DFT results

We ran PET-OMat-S (machine-learned potential) on GaAu3Ca2 (space group Cm, No. 8) and found that its Voigt–Reuss–Hill shear modulus is 19.13 GPa, its Young's modulus E in the Hill approximation is 52.02 GPa, its Poisson's ratio (Voigt–Reuss–Hill average) is 0.360, its polycrystalline P-wave velocity is 3.089 km s⁻¹, its polycrystalline transverse sound velocity is 1.446 km s⁻¹ and its elastic Debye temperature θD is 171.9 K.

When Zn3Mg3GeO8 (space group C2/m, No. 12) is calculated with r2SCAN meta-GGA, the one-third of the trace of the high-frequency dielectric tensor is 3.575 and the directionally averaged long-wavelength refractive index is 1.891.

We ran r2SCAN meta-GGA on ordered LaHf0.5Zr0.5NO2 (space group C2, No. 5) and found that its low-frequency dielectric constant is 45.1.

When Ba3Zr2PbO9 (space group P-3m1) is calculated with TASK, the calculated bandgap energy is 3.69 eV.

When Ga2AlNAs2 (space group Imm2, No. 44) (uniaxial strain ε = +0.75% along [100]) is calculated with DFT (PBEsol) (remark: without LO-TO splitting), the highest Γ-point phonon frequency is 469 cm⁻¹.

When Hf2TiCN2 (space group I4mm, No. 107) is calculated with HSE03, the calculated bandgap energy is 0.00 eV.

We ran r2SCAN meta-GGA on InCoIrLu (space group Imm2, No. 44) and found that its length of lattice vector a is 4.556 Å, its length of lattice vector b is 4.557 Å, its cell length c is 6.439 Å, its density is 13.44 g/cm³, its avg. NN distance rNN is 2.789 Å and its average distance from Lu to its 8 nearest neighbors is 2.789 Å.

When ordered Sc0.5In0.25Al0.25N (space group R3m, No. 160) is calculated with vdW-DF3-opt2, the calculated bandgap energy is 0.98 eV.

We ran PET-OMat-S (machine-learned potential) on ordered In0.25Ga0.75P0.5Sb0.5 (space group P3m1, No. 156) (constrained to the InAl3P2Sb2 lattice) and found that its lowest optical-branch frequency at the BZ center (negative for an imaginary mode) is 35.02 cm⁻¹.

When monoclinic WO3 (space group P21/c) (-1% uniaxial strain along [100]) is calculated with HSE06 hybrid DFT, the calculated bandgap energy is 2.79 eV. When unstrained WO3 (P21/c) is measured, the band gap is 2.7 eV.

When Ga2TeSe (space group P-6m2) is calculated with rVV10, the ΔEf is -0.42 eV/atom.

We ran r2SCAN meta-GGA on ordered Pb2ZnSe2.5Te0.5 (space group P-3m1, No. 164) and found that its atomic volume is 26.5 Å³ per atom.

When SnZnCa (space group P4/nmm, No. 129) is calculated with PET-OMAD-S (machine-learned potential), the ΔEf is -0.51 eV/atom.

We ran WC on InCa3O (space group Pm-3m, No. 221) (at 6 GPa) and found that its atomic volume is 20.4 Å³ per atom.

We ran DFT (PBEsol) on SrZnO2 (space group Cmcm) and found that its atomic volume is 13.6 Å³ per atom. When SrZnO2 (Pnma) is measured, the volume is 13.90 Å³/atom (diffraction).

We ran HSE06 hybrid DFT on TiHf2SiC4 (space group P3m1, No. 156) (at 4 GPa) and found that its calculated bandgap energy is 1.56 eV.